First-principles data

Within DFT-LDA, CoPtSi4 (P4/mmm) (P = 3 GPa) is found to have a DOS near E_F (about ±0.2 eV) of 0.203 states/eV per atom.
Within HSE03, Mg2Zr2Ag (I4/mmm) is found to have a DOS near E_F (about ±0.2 eV) of 0.514 states/eV per atom.
2H-TaS2 (P63/mmc) was studied in HSEsol+SOC, where its DOS near E_F (about ±0.2 eV) equals 0.530 states/eV per atom.
tetragonal YSi2 (biaxially strained by +3% in the (110) plane) was studied in r2SCAN+SOC, where its DOS near E_F (about ±0.2 eV) equals 0.385 states/eV per atom, its energy difference ΔE with respect to the unstrained lattice equals 17.64 meV/atom and its mean in-plane stress σ_∥ (positive = tensile) equals 4.676 GPa.
Within HSEsol, Mg2La2Pd (I4/mmm) (+3% (001) biaxial strain, out-of-plane dimension fixed) (remark: doubtful) is found to have a DOS near E_F (about ±0.2 eV) of 0.650 states/eV per atom.
Within SOGGA11, SrAgZn2Ga (Imm2) (fixed SrMgZn2Ga cell) is found to have a DOS near E_F (about ±0.2 eV) of 0.581 states/eV per atom.
Within DFT-LDA, VRuIrGa (F-43m) is found to have a DOS near E_F (about ±0.2 eV) of 1.124 states/eV per atom, an average v_F of 1.704 10⁵ m/s, a spin polarisation in the vicinity of the Fermi level of 58.62 %, a modulus of rigidity (Hill average) of 61.16 GPa, an E_VRH of 171.0 GPa and an elastic stiffness coefficient c11 of 313.2 GPa.
Within DFT-LDA, B19 TiAu martensite (+1.5% (001) biaxial strain, out-of-plane dimension fixed) is found to have a DOS near E_F (about ±0.2 eV) of 1.258 states/eV per atom, an average v_F of 2.568 10⁵ m/s, a spin polarisation in the vicinity of the Fermi level of 4.51 % and a largest local magnetic moment (spin contribution) of 0.392 μ_B. In the lab, TiAu (Pmma) shows an ordered moment of 0.15 μB (for Ti, at 2 K, by neutron diffraction, on a polycrystal).
Zr3S4Te2 (P3m1) (biaxially strained by -1% in the (0001) plane) was studied in LAK, where its DOS near E_F (about ±0.2 eV) equals 0.218 states/eV per atom.
Within DFT (r2SCAN), ordered InP0.25Sb0.75 (R3m) (-4.5% (0001) biaxial strain, out-of-plane dimension fixed) is found to have a DOS near E_F (about ±0.2 eV) of 0.029 states/eV per atom, an energy difference ΔE with respect to the unstrained lattice of 52.67 meV/atom and a mean in-plane stress σ_∥ (positive = tensile) of -6.317 GPa.
MoTiSiGe3 (C2) was studied in r2SCAN+SOC, where its DOS near E_F (about ±0.2 eV) equals 0.402 states/eV per atom.
Pt3Ni2Au (P4/mmm) (at 2.5 GPa) was studied in DFT (PBEsol), where its DOS near E_F (about ±0.2 eV) equals 1.263 states/eV per atom, its spin polarisation in the vicinity of the Fermi level equals -38.15 % and its largest local magnetic moment (spin contribution) equals 0.699 μ_B.
Ti2PdCu (P4/mmm) was studied in DFT (r2SCAN), where its DOS near E_F (about ±0.2 eV) equals 1.295 states/eV per atom and its average v_F equals 2.541 10⁵ m/s.
MoAs (P4/nmm) was studied in DFT-LDA, where its DOS near E_F (about ±0.2 eV) equals 0.555 states/eV per atom, its average v_F equals 5.171 10⁵ m/s, its polarization-averaged intraband plasma energy equals 5.695 eV, its ħω_p,ab equals 5.935 eV, its unscreened plasma frequency along c equals 5.183 eV and its (ρλ)_avg over directions equals 9.385 10⁻¹⁶ Ω m².
LaPt5 (P6/mmm) was studied in DFT (PBEsol) (remark: doubtful), where its DOS near E_F (about ±0.2 eV) equals 0.635 states/eV per atom.
AgCu2I4 (I-4) was studied in DFT (r2SCAN), where its DOS near E_F (about ±0.2 eV) equals 0.796 states/eV per atom.